- Cu2MgSiTe4 [Amm2], cell parameters taken from MgCu2GeTe4: optPBE-vdW density of states within about 0.2 eV of the Fermi level 0.300 states/eV per atom
- TlIF6 [R-3m]: SevenNet-l3i5 (machine-learned potential) energy of formation -1.70 eV per atom
- CdCu7 [Fm-3m], uniaxial strain ε = -0.75% along [001]: GFN1-xTB (tight binding) volume 14.5 Å³ per atom
- Sc2CI2 [P-3m1], (0001)-plane biaxial strain: -1.5%: PET-OMat-S+D3(BJ) (machine-learned potential) volume 22.1 Å³ per atom
- Ca7Bi3O2 [I4/mmm], on the lattice of Sr7Bi3O2: DFT-r2SCAN bulk modulus 17 GPa
- InBa4 [I4/m]: DFT-PBEsol bulk modulus 12 GPa
- Cs3SF [Pm-3m]: WC hole mass (harmonic mean over directions) 0.797 m_e, shear modulus (Hill average) 9.71 GPa, Young's modulus (Hill average) 25.16 GPa, elastic constant C11 45.57 GPa, elastic constant C12 7.97 GPa
- SnAgCs2Br5Cl [I4mm]: PET-OMAD-S (machine-learned potential) shear modulus (Hill average) 11.30 GPa, Young's modulus (Hill average) 29.87 GPa, elastic constant C11 40.66 GPa, elastic constant C12 24.46 GPa, elastic constant C13 18.42 GPa, elastic constant C33 46.98 GPa
- Zn2Ca6N [Fm-3m]: PET-OMat-S (machine-learned potential) volume 27.8 Å³ per atom
- Pt3Pd2Co4Fe [Pmm2], at 5 gigapascals: DFT-PBEsol calculated band gap 0.00 eV
- CuGeS3 [P2_1/m]: MS0 calculated band gap 0.00 eV
- C8H4I2O2 [C2/c]: rev-vdW-DF2 (remark: doubtful: it includes the strain energy of another functional's geometry) energy of formation -0.07 eV per atom
- RuTi2Si2 [P4/mbm]: DFT-HSE06 (remark: doubtful: it includes the strain energy of another functional's geometry) energy of formation -0.91 eV per atom
- PbHfSiO5 [C2/c], +0.75% biaxial strain in the (100) plane: DFT-HSE06 (remark: doubtful) mean electron mass 1.34 electron masses
- W2GaC [R3m]: DFT-r2SCAN volume 13.1 Å³ per atom
- ilmenite-type SnZnO3 [R-3]: PET-MAD-S 1.6 (machine-learned potential) bulk modulus 170 GPa
- As2SSe2 [R-3m], uniaxial strain ε = +1.2% along [11-20]: PET-OMat-S+D3(BJ) (machine-learned potential) volume 21.8 Å³ per atom
- MgTiZn [P4/nmm]: DFT-HSE06 density of states within about 0.2 eV of the Fermi level 0.491 states/eV per atom
- Pt5Cr [P4/mmm]: r²SCAN+SOC density of states within about 0.2 eV of the Fermi level 1.185 states/eV per atom, largest spin moment on one atom 2.990 μB, largest orbital moment on one atom, in size 0.058 μB
- SnTl2F6 [Fm-3m]: DFT-PBEsol Poisson's ratio (Hill average) 0.369, longitudinal speed of sound in a polycrystal 2.069 km/s, transverse speed of sound in a polycrystal 0.941 km/s, elastic Debye temperature 120.9 K
- GaBiO3 [P4mm]: HSE06+D3 calculated band gap 2.97 eV
- Al6N2P3As [P3m1], at 2 gigapascals: DFT-r2SCAN lattice constant a 3.612 Å, lattice constant c 17.90 Å, density 2.938 g/cm³, mean distance to the nearest neighbour 2.122 Å, shortest distance from P to its first shell of neighbours 2.270 Å, longest distance from P to its first shell of neighbours 2.350 Å
- Sn2TiWSe8 [C2/m], under biaxial strain of +1% in the (001) plane, other dimensions fixed: HLE17 (remark: doubtful: the average over energy may be far from the value at the Fermi level itself, and can even change the other way) density of states within about 0.4 eV of the Fermi level 0.515 states/eV per atom
- GeGaSbSe [P3m1]: PET-OMat-S+D3(BJ) (machine-learned potential) (remark: without LO-TO splitting) top optical phonon 284 cm⁻¹
- C10H8Cl2CuI2N2 [P-1], uniaxial strain ε = +1.5% along [100]: r²SCAN+D3(BJ) volume 13.5 Å³ per atom [experimental value: unstrained C10H8Cl2CuI2N2 (P-1): volume = 13.66 Å³/atom (120 K, diffraction)]
- rock-salt NpSe: DFT-PBEsol net moment 2.09 μB per atom
- Bi4Zn2Sr2CaBa [Cm], under biaxial strain of +3% in the (001) plane, other dimensions fixed: PET-OMat-S (machine-learned potential) energy relative to the unstrained cell 13.85 meV/atom, mean in-plane stress, positive in tension 1.973 GPa
- TiSnBr6 [Fm-3m]: DFT-PBEsol energy of formation -1.05 eV per atom
- Ir4Ru5Nb3 [Pmmm]: DFT-HSE06 volume 14.4 Å³ per atom
- CdLi2SiTe4 [P1]: DFT-r2SCAN hole mass (harmonic mean over directions) 0.519 m_e
- Li4SiGeS6 [Cm], (001)-plane biaxial strain: +3%: DFT-HSE06 lattice constant a 6.936 Å, lattice constant b 11.79 Å, lattice constant c 6.661 Å, density 2.168 g/cm³, mean distance to the nearest neighbour 2.226 Å, shortest distance from S to its first shell of neighbours 2.077 Å
- RuCuAg2Co2 [C2/m]: DFT-r2SCAN density of states within about 0.4 eV of the Fermi level 0.599 states/eV per atom, spin polarisation near the Fermi level -45.48 %, largest spin moment on one atom 2.082 μB